Simulation summary

We ran DFT (PBE) on Zr3BiN (Cmcm) and found that its formation energy is -0.92 eV/atom.

We ran r2SCAN meta-GGA on Zn₂SnSiO₆ (P2₁/c, no. 14) and found that its formation energy is -2.00 eV/atom.

When WMo₃N₄ (P2/m, no. 10) is calculated with r2SCAN meta-GGA (remark: doubtful: it includes the strain energy of another functional's geometry), the formation energy is -0.43 eV/atom.

We ran RPBE on Cr₃Fe₃Ga₂C₂ (P-4m2, no. 115) (remark: doubtful: it includes the strain energy of another functional's geometry) and found that its formation energy is -0.04 eV/atom.

When cubic ZnS is calculated with DFT-LDA (remark: doubtful: it includes the strain energy of another functional's geometry), the formation energy is -0.90 eV/atom. In experiments on it, the formation enthalpy is -206.1 kJ/mol.

We ran DFT (PBEsol) on Cu₂Al₂HfSnO₈ (Imm2, no. 44) and found that its formation energy is -2.09 eV/atom.

When zinc-blende InSb is calculated with r2SCAN meta-GGA, the formation energy is -0.24 eV/atom. In experiments on InSb (F-43m), the formation enthalpy is -30.5 kJ/mol, or -0.158 eV/atom (cubic, 298 K).

When GeSi₃O₈ (P321, no. 150) (ordering with P321 symmetry, 12% of pairs unlike) is calculated with r2SCAN meta-GGA, the formation energy is -2.72 eV/atom.

We ran DFT (PBEsol) on BaSrZr₂O₆ (P4/mmm, no. 123) and found that its formation energy is -3.35 eV/atom.

We ran PET-MAD-S 1.6 (machine-learned potential) on NaAgBr2 (P4/mmm) and found that its formation energy is -1.23 eV/atom.

We ran rev-vdW-DF2 on SnGe₂C (R3m, no. 160) and found that its formation energy is 0.51 eV/atom.

We ran PET-OMat-S (machine-learned potential) on SiC (P3m1) and found that its formation energy is 0.19 eV/atom. In the lab, SiC (phase not stated) shows a formation enthalpy of -65.3 kJ/mol (298 K, marked uncertain).

When Au2AgGe (Amm2) is calculated with optB86b-vdW (remark: doubtful: it includes the strain energy of another functional's geometry), the formation energy is 0.05 eV/atom.

When GeSiO4 (P63mc) is calculated with DFT-LDA (remark: doubtful: it includes the strain energy of another functional's geometry), the formation energy is -2.45 eV/atom.

When TaNbN2 (Imm2) is calculated with PET-OMAD-S (machine-learned potential), the formation energy is -1.36 eV/atom.

We ran DFT (PBE) on AgFeHf2O6 (R3) and found that its formation energy is -2.24 eV/atom.